Simulation summary

## Al2Ni [P-3m1], (11-20) surface, 9.7 Å film
GGA-PBE results
remark: doubtful: the k-mesh, or the interpolation on it, may be too coarse
density of states within about 0.2 eV of the Fermi energy: 0.584 states/eV per atom

## hafnium tantalum niobium nitride HfTaNb₂N₄ [P3m1], (11-20) surface, thickness t = 7.5 Å
GGA-PBE results
workfunction: 3.98 eV

## B2 MnRh(110), thickness t = 12.7 Å
GGA-PBE results
workfunction: 4.45 eV

## hexagonal sodium phosphide
GGA-PBE results
mean atomic volume: 23.6 Å3/atom
experiment: volume = 23.32 Å³/atom (165 K, diffraction)

## defect chalcopyrite zinc aluminum selenide, V_Zn⁰, 35-atom host supercell
GGA-PBEsol results
M_tot per cell: 1.999 μB
max. atomic spin moment ms: 0.325 μB

## InGaS3 [R32], neutral Ga-on-In antisite, 30-atom cell
r2SCAN0 results
remark: doubtful: the k-points may have missed a band edge, or a crossing of bands
theoretical maximum bandgap in the neighbourhood of the Fermi energy: 2.456 eV
theoretical HOMO-LUMO gap: 2.456 eV
experiment: undoped InGaS3 (P61): band gap = 2.73 eV (imaging spectroscopic ellipsometry)

## BiSbTe3 [P2/m]
r2SCAN+D3(BJ) results
hole effective mass (harmonic mean over directions): 0.130 mₑ
experiment: BiSbTe3 (R-3m): hole mass = 0.14 m_e (single crystal, cyclotron mass, field normal to sample surface, p-type metallic sample, Shubnikov-de Haas oscillations)

## ThCr2Si2-type BaPd2As2 [I4/mmm]
vdW-DF-cx results
remark: doubtful: it includes the strain energy of another functional's geometry
formation energy: -0.76 eV per atom